In8IrLa2 (space group P4/mmm), +3.6% biaxial strain in the (001) plane | optB88-vdW | average volume per atom: 27.1 Å³/atom [observed: unstrained In8IrLa2 (P4/mmm): volume 24.79 Å³/atom (293 K, diffraction)]
KO6ScZr2 (space group Amm2) | r2SCAN | average volume per atom: 14.1 Å³/atom
B2NSb (space group P-6m2) | LDA | average volume per atom: 14.5 Å³/atom
cubic hafnium oxide | PBE | average volume per atom: 10.8 Å³/atom [observed: volume 11.15 Å³/atom (diffraction)]
bridgmanite (magnesium metasilicate), +1.5% uniaxial strain along [100] | rigid-ion Morse (force field) | average volume per atom: 8.7 Å³/atom [observed: unstrained MgSiO3 (Pnma): volume 8.13 Å³/atom (diffraction)]
Ni6Pr3Si2 (space group Im-3m) | PBE | average volume per atom: 16.4 Å³/atom
MoSi2-type CuZr2 | PET-OMat-S (machine-learned potential) | average volume per atom: 19.4 Å³/atom [observed: volume 19.33 Å³/atom (diffraction)]
BaSrTi2O6 (space group Pm), +1.5% uniaxial strain along [100] | PBE | average volume per atom: 12.9 Å³/atom
Lu3Se4Zr (space group Pm-3m) | PBE | average volume per atom: 22.0 Å³/atom
Co3Fe4 (space group R3), at 2.5 GPa | PBE | average volume per atom: 11.3 Å³/atom
L1₁-ordered CuPt, at 3 GPa | PBEsol | average volume per atom: 13.2 Å³/atom
CN2Zr3 (space group C2/m) | PET-OMAD-S (machine-learned potential) | average volume per atom: 12.1 Å³/atom
Al2BaO6Zr (space group R32), at 4 GPa | PBEsol | average volume per atom: 10.5 Å³/atom
CrGe2Si2W (space group Amm2), +2% biaxial strain in the (001) plane | SevenNet-0 (machine-learned potential) | average volume per atom: 14.2 Å³/atom
kesterite-type CZTSe, +1% biaxial strain in the (001) plane | PBEsol | average volume per atom: 23.2 Å³/atom [observed: unstrained Cu2ZnSnSe4 (I-42m): volume 22.93 Å³/atom (diffraction)]
AlC2InTi6 (space group P4/mmm) | PBE | average volume per atom: 14.9 Å³/atom
CrNbS4 (space group P-6m2) | rev-vdW-DF2 (remark: doubtful) | average volume per atom: 17.9 Å³/atom
Al6AuLa2Pt (space group Cm), at 2 GPa | PBEsol | average volume per atom: 19.9 Å³/atom
AlCo2Sb (space group Pmn2_1) | PBE | average volume per atom: 14.2 Å³/atom
Al2O6TiY (space group I-42m) | PBE | average volume per atom: 9.8 Å³/atom
CoPt2Fe (space group Pmmm) | MACE-MPA-0 (machine-learned potential) | average volume per atom: 13.8 Å³/atom
zinc gallium telluride (ZnGa2Te4) (space group C2) | PBE | average volume per atom: 31.5 Å³/atom
iron(II) sulfide (FeS) (space group P6_3/mmc) | PBEsol | average volume per atom: 11.7 Å³/atom [observed: FeS (P-62c): volume 15.08 Å³/atom (294 K, diffraction)]
IrNi3Si4Ti4 (space group Pm) | PBEsol | average volume per atom: 13.2 Å³/atom
MoS8TaW2 (space group Pmm2) | optB86b-vdW | average volume per atom: 18.3 Å³/atom
Co5Ir (space group Cmmm), -2% uniaxial strain along [100] | MACE-MPA-0 (machine-learned potential) | average volume per atom: 11.6 Å³/atom
S2SeZn3 (space group I-4m2), -0.5% biaxial strain in the (001) plane | r2SCAN | average volume per atom: 20.5 Å³/atom
delta-MoN (space group P63mc), -2% uniaxial strain along [0001] | PBEsol | average volume per atom: 9.8 Å³/atom [observed: unstrained MoN (P63mc): volume 10.01 Å³/atom (diffraction)]
AlC2CuO6 (space group R-3), -1.5% biaxial strain in the (0001) plane | r2SCAN | average volume per atom: 9.0 Å³/atom
GeO8Zr3 (space group I-42m), -0.5% uniaxial strain along [100] | PBE | average volume per atom: 11.2 Å³/atom [observed: unstrained GeO8Zr3 (I-42m): volume 10.91 Å³/atom (diffraction)]
Ga2SeTe (space group R3m) | r²SCAN+D3(BJ) | average volume per atom: 27.4 Å³/atom
Co2PtSi6 (space group I4/mmm) | SevenNet-0 (machine-learned potential) | average volume per atom: 13.9 Å³/atom